| formula | space group | case | theory | remark | result | measured |
|---|---|---|---|---|---|---|
| Sr2Ca2Sb2S | I4/mmm | - | DFT-r2SCAN | - | formation energy -1.57 eV/atom | - |
| intermetallic Nb16AgAu | C2/m | - | PET-MAD-S 1.6 (machine-learned potential) | - | volume 18.1 Å³/atom | - |
| intermetallic CrMnPt6 | P4/mmm | - | DFT-r2SCAN | - | density of states within about 0.2 eV of the Fermi level 1.086 states/eV per atom; spin polarisation near the Fermi level 42.29 %; largest spin moment on one atom 4.078 μB | - |
| CH7N7O4 | Pc | at 2 GPa | EV93 | doubtful | hole mass (harmonic mean over directions) 4.816 m_e | - |
| Ba4SnBr10 | I4/m | - | BLYP | - | theoretical smallest direct gap 3.546 eV | - |
| InAuSb (indium gold antimonide) | F-43m | - | MS2 | - | volume 24.5 Å³/atom | - |
| intermetallic MnFePtNi | Pmmm | at 4.5 GPa | DFT-PBEsol | - | density of states within about 0.4 eV of the Fermi level 0.909 states/eV per atom; largest spin moment on one atom 2.943 μB | - |
| intermetallic HfNi2Ru4Zn | Amm2 | -2.25% biaxial strain in the (001) plane | DFT-PBEsol | - | volume 13.2 Å³/atom | - |
| intermetallic Sc5RhPd4 | P4/mmm | - | DFT-r2SCAN | - | volume 17.7 Å³/atom | - |
| CaCu2AsSb | P3m1 | - | DFT-PBEsol | without LO-TO splitting | highest zone-center phonon 259 cm-1 | - |
| HfTiP (hafnium titanium phosphide) | P-62m | - | DFT-r2SCAN | - | density of states within about 0.2 eV of the Fermi level 0.842 states/eV per atom | - |
| ordered Sc0.75Al0.25N | P2/m | - | DFT (LDA) | doubtful: it includes the strain energy of another functional's geometry | formation energy -2.05 eV/atom | - |
| PbMg2Se2Te | Immm | +2.25% uniaxial strain along [001], other dimensions held | mTASK | - | electron effective mass 0.15 m_e | - |
| HfTiV2Si4 (hafnium titanium vanadium silicide) | Pmmm | - | DFT-HSE06 | - | theoretical band gap 0.00 eV | - |
| MnO2 (manganese oxide) | Pnnm | +1.5% biaxial strain in the (001) plane | DFT-PBEsol | - | density of states within about 0.2 eV of the Fermi level 0.262 states/eV per atom; largest spin moment on one atom 2.429 μB; energy relative to the unstrained cell 5.194 meV/atom; mean in-plane stress, positive in tension 6.338 GPa | unstrained MnO2 (rutile, P42/mnm): ordered moment = 2.34 μB (for Mn, neutron scattering) |
| AcLaTl2Te3Se | P1 | - | PET-OMat-S (machine-learned potential) | - | shear modulus (Hill average) 14.69 GPa; Young's modulus (Hill average) 36.87 GPa; highest zone-centre vibration of the computed cell 130.3 cm⁻¹; energy relative to the Pm order -2.914 meV/atom; Poisson's ratio (Hill average) 0.255; longitudinal speed of sound in a polycrystal 2.590 km/s | - |